Simulation summary

Experimentally, BaO3Os (Pm-3m) at ambient pressure has a = 4.026 Å (polycrystal). With DFT (r2SCAN), we obtain for BaO3Os [#221] (at 12 GPa) an a-axis length of 3.944 Å, a D_calc of 10.17 g/cc, an average nearest-neighbor distance of 2.135 Å, a minimum first-shell distance around O of 1.972 Å, a largest O–ligand distance in the first coordination shell of 1.972 Å and a relative volume change of -5.145 %.

Calculations on MoSe6SnZr [#146] with r2SCAN+rVV10 (remark: without LO-TO splitting) yield a highest phonon wavenumber at q = 0 (without LO–TO splitting) of 243 cm^-1.

When LaPt3 (Pm-3m) is measured, the volume is 16.91 Å³/atom (diffraction). Calculations on LaPt3 [#221] with DFT-PBEsol yield an average volume per atom of 18 A^3/atom.

With r2SCAN+rVV10, we obtain for CaMnPtSi2 [#119] an average volume per atom of 17 A^3/atom.

With rigid-ion Morse (force field), we obtain for Ca2MgO3 [#71] (at 1.5 GPa) an average volume per atom of 12 A^3/atom.

With PET-OMat-S+D3(BJ) (machine-learned potential), we obtain for MgSiS3 [R-3] an average volume per atom of 17 A^3/atom.

With MACE-MPA-0 (machine-learned potential), we obtain for Ca2Ga3 [Immm] (remark: without LO-TO splitting) a highest phonon wavenumber at q = 0 (without LO–TO splitting) of 184 cm^-1.

Calculations on Ag3F7Ti [#160] (-1% uniaxial strain along [11-20]) with hybrid DFT (HSE06) yield a calculated direct band gap of 3.456 eV.

With hybrid DFT (HSE06), we obtain for Sn7Se2Te5 [C2/m] (remark: doubtful: it includes the strain energy of another functional's geometry) a ΔHf of -0.3 eV/atom.

With SevenNet-l3i5 (machine-learned potential), we obtain for Cl3MnNa [#148] (+3% biaxial strain in the (11-20) plane, other dimensions held) a strain-induced change in total energy of 7.422 meV per atom and a mean in-plane stress (negative in compression) of 1.516 GPa.

In experiments on unstrained Na3Sb (P63/mmc), the volume is 29.48 Å³/atom (diffraction). Calculations on cubic Na3Sb (+0.5% uniaxial strain along [001]) with hybrid DFT (HSE06) yield an average volume per atom of 26 A^3/atom.

Calculations on Pb3Se4Sn [#166] (-3% biaxial strain in the (0001) plane, other dimensions held) with DFT (LDA) (remark: without LO-TO splitting) yield a highest phonon wavenumber at q = 0 (without LO–TO splitting) of 175 cm^-1.

Calculations on BrTeTl3 [#12] (-1.5% biaxial strain in the (100) plane) with WC yield a calculated direct band gap of 0.803 eV.

Calculations on I6InRb2Sb [#146] (at 1 GPa) with DFT-PBEsol yield an average volume per atom of 42 A^3/atom.

Calculations on Br3LiSn [#11] with hybrid DFT (HSE06) yield a calculated bandgap of 3.3 eV.

With DFT (r2SCAN), we obtain for Ga2PtV [#123] an electronic density of states near the Fermi level (within about 0.2 eV) of 0.615 states/eV per atom, a mean magnitude of the group velocity on the Fermi surface of 3.705 10⁵ m/s, a Drude plasma energy ħω_p averaged over directions of 4.527 eV, a free-carrier plasma energy in the ab plane of 4.267 eV, an intraband plasma energy for polarisation parallel to the c axis of 5.006 eV and a ρ × λ (directional average) of 10.96 10⁻¹⁶ Ω m².

Experimentally, O2Si (phase not stated) at ambient pressure has a band gap of 9.0 eV (300 K). With vdW-DF3-opt1, we obtain for pyrite-type O2Si [#205] (at 1.5 GPa) a calculated bandgap of 4.4 eV.

With PET-OMAD-S (machine-learned potential), we obtain for Hf2Ta3NbC4 [C2] a GH of 142.5 GPa, a Young's modulus (Voigt–Reuss–Hill average) of 349.9 GPa, a highest phonon frequency at q = 0 for the cell used in the calculation of 686.1 cm^-1, an E_mix (ref. HfNb2C2 and HfTa2C2, both Immm) of -1.860 meV per atom, a Hill-averaged Poisson ratio of 0.228 and a speed of sound (longitudinal, polycrystalline) of 5.609 km s⁻¹.

Calculations on Pt2SSe5Sn [#156] with rVV10 yield a lowest ω_opt(Γ) (< 0 if imaginary) of 24.06 cm^-1.

Calculations on HgNa2S2Se2Sn [#5] with SevenNet-0 (machine-learned potential) yield an aggregate shear-wave velocity VS of 1.338 km s⁻¹ and a θD^el of 144.8 K.

Experimentally, unstrained KN3 (I4/mcm) has an electronic permittivity of 2.3. Calculations on KN3 [#166] (+6.75% shear strain between [1-100] and [11-20]) with r2SCAN+D3(BJ)-ATM yield a lowest ω_opt(Γ) (< 0 if imaginary) of 123.2 cm^-1, a mean high-frequency relative permittivity of 2.167 and a long-wavelength index of refraction (isotropic average) of 1.472.

With hybrid DFT (HSE06), we obtain for MgS4Se2Zn5 [#156] (-1% biaxial strain in the (0001) plane) a calculated bandgap of 2.8 eV.

Calculations on Co2P2Ta [#164] with MS0 yield a ΔHf of -0.5 eV/atom.

Calculations on MgHfO3 [R-3] with r2SCAN+D3(BJ) yield a calculated bandgap of 5.6 eV.

With EAM (force field), we obtain for Mo3Ta [#71] (+4.5% shear strain between [010] and [001]) a strain-induced change in total energy of 11.25 meV per atom and a shear stress of 4.897 GPa.

With DFT (r2SCAN), we obtain for CoPtSi2Sr2 [#115] an electronic density of states near the Fermi level (within about 0.2 eV) of 0.425 states/eV per atom.

With LC-ωPBE, we obtain for BCu2GaS4 [#82] a lowest ω_opt(Γ) (< 0 if imaginary) of 93.13 cm^-1.

With DFT-PBEsol, we obtain for BeCd2Se5Zn2 [#44] (remark: doubtful) a mean high-frequency relative permittivity of 7.381 and a long-wavelength index of refraction (isotropic average) of 2.717.

With mBEEF, we obtain for OTi6 [#162] an electronic density of states near the Fermi level (within about 0.2 eV) of 0.681 states/eV per atom.

Calculations on LiNbO6Sc2 [#146] with DFT-PBEsol yield a C33 of 159.2 GPa, a C44 of 55.59 GPa, a Hill-averaged Poisson ratio of 0.264, a speed of sound (longitudinal, polycrystalline) of 6.830 km s⁻¹, an aggregate shear-wave velocity VS of 3.866 km s⁻¹ and a θD^el of 568.9 K.

Calculations on TiPdAu [I4mm] (-1% biaxial strain in the (110) plane) with DFT (r2SCAN) yield a lowest ω_opt(Γ) (< 0 if imaginary) of 128.6 cm^-1.

Calculations on SrCd2TeO6 [R-3] with GW (G₀W₀@HSE06) yield a calculated direct band gap of 3.955 eV.